First-principles data

PBEsol run on m-ZrO2 finished: lattice constant a = 5.128 Å, lattice constant b = 5.211 Å, lattice constant c = 5.296 Å, cell angle β = 99.61 degrees; vs measured: a = 5.147, b = 5.205, c = 5.319 Å (powder XRD, on the paper's own axes)
B3LYP run on MgCu2-type Al2Ce finished: lattice constant a = 8.169 Å; vs measured: a = 8.055 Å (MgCu2 type (C15 Laves), powder, X-ray diffraction)
vdW-DF3-opt2 run on monoclinic Hg3Se2Br2 (C2/m, #12) finished: lattice constant a = 17.520 Å, lattice constant b = 9.302 Å, lattice constant c = 10.000 Å, cell angle β = 90.62 degrees; vs measured: a = 17.529, b = 9.408, c = 9.775 Å (on the paper's own axes)
PBEsol run on rock salt PdH finished: lattice constant a = 4.072 Å; vs measured: a = 4.085 Å (diffraction)
HSE06 run on orthorhombic HgSO4 (Pmn2_1, #31) finished: lattice constant a = 6.582 Å, lattice constant b = 4.864 Å, lattice constant c = 4.910 Å; vs measured: a = 6.581, b = 4.785, c = 4.821 Å (diffraction, on the paper's own axes)
AM05 run on tetragonal AlAgTe2 (I-42d, #122) finished: lattice constant a = 6.305 Å, lattice constant c = 12.149 Å; vs measured: a = 6.309, c = 11.85 Å (chalcopyrite, 298 K)
BEEF-vdW run on orthorhombic CaGeO3 perovskite finished: lattice constant a = 5.383 Å, lattice constant b = 7.567 Å, lattice constant c = 5.342 Å; vs measured: a = 5.261, b = 5.27, c = 7.447 Å (orthorhombic GdFeO3-type perovskite, single crystal, 300 K, Pbnm setting, single-crystal X-ray diffraction, on the paper's own axes)
rVV10 run on trigonal ZrSeS (P3m1, #156) finished: lattice constant a = 3.765 Å, lattice constant c = 6.014 Å
RPBE run on MgCu2 (Fd-3m) finished: lattice constant a = 7.126 Å; vs measured: a = 7.04 Å (Cu2Mg type (C15))
r²SCAN+D4 run on perovskite KNiF3 (Pm-3m) finished: lattice constant a = 4.000 Å; vs measured: a = 4.018 Å (cubic perovskite)
r²SCANh run on chalcopyrite AgAlS2 (I-42d) finished: lattice constant a = 5.732 Å, lattice constant c = 10.334 Å; vs measured: a = 5.69 Å (chalcopyrite, X-ray diffraction)
BEEF-vdW run on Re2P (Pnma) finished: lattice constant a = 5.563 Å, lattice constant b = 2.953 Å, lattice constant c = 10.106 Å; vs measured: a = 5.54, b = 2.939, c = 10.04 Å (diffraction, on the paper's own axes)
optB88-vdW run on orthorhombic Ag2SO4 (Fddd) finished: lattice constant a = 5.588 Å, lattice constant b = 11.135 Å, lattice constant c = 12.561 Å; vs measured: a = 5.82 Å (oF56, on the paper's own axes)
BLYP run on delta-Er2S3 finished: lattice constant a = 10.229 Å, lattice constant b = 4.062 Å, lattice constant c = 17.922 Å, cell angle β = 98.59 degrees
r²SCANh run on monoclinic CdSiO3 (P2_1/c, #14) finished: lattice constant a = 6.961 Å, lattice constant b = 7.262 Å, lattice constant c = 15.055 Å, cell angle β = 94.86 degrees; vs measured: a = 6.946, b = 7.256, c = 15.07 Å (on the paper's own axes)
r²SCANh run on chalcopyrite CdSiAs2 finished: lattice constant a = 5.905 Å, lattice constant c = 10.912 Å; vs measured: a = 5.884, c = 10.882 Å (chalcopyrite, 298 K)
r²SCAN+rVV10 run on rock salt YbS (Fm-3m, #225) finished: lattice constant a = 5.524 Å; vs measured: a = 5.68 Å
revPBE run on hexagonal Ni12Yb2P7 (P-6, #174) finished: lattice constant a = 9.117 Å, lattice constant c = 3.684 Å; vs measured: a = 9.051, c = 3.658 Å (diffraction)
r2SCAN run on orthorhombic Si2ON2 (Cmc2_1, #36) finished: lattice constant a = 8.885 Å, lattice constant b = 5.501 Å, lattice constant c = 4.856 Å; vs measured: a = 8.843, b = 5.473, c = 4.835 Å (on the paper's own axes)
vdW-DF3-opt2 run on scheelite-type WBaO4 finished: lattice constant a = 5.624 Å, lattice constant c = 12.650 Å; vs measured: a = 5.612, c = 12.706 Å (scheelite)
r2SCAN run on NbF5 (C2/m) finished: lattice constant a = 9.590 Å, lattice constant b = 14.437 Å, lattice constant c = 5.027 Å, cell angle β = 97.67 degrees; vs measured: a = 9.486, b = 14.297, c = 4.989 Å (single crystal, 100 K, single-crystal XRD, on the paper's own axes)
revPBE run on orthorhombic ZrI3 (Pmmn, #59) (remark: it relaxed far from the starting structure) finished: lattice constant a = 6.763 Å, lattice constant b = 17.097 Å, lattice constant c = 9.920 Å; vs measured: a = 6.679, b = 12.594, c = 7.292 Å (293 K, diffraction, on the paper's own axes)
PBE0 run on LuAg2 (I4/mmm) finished: lattice constant a = 3.652 Å, lattice constant c = 9.267 Å; vs measured: a = 3.628, c = 9.113 Å (MoSi2 type)
optB88-vdW run on RhSb3 (Im-3) finished: lattice constant a = 9.389 Å; vs measured: a = 9.232 Å (unfilled skutterudite, powder)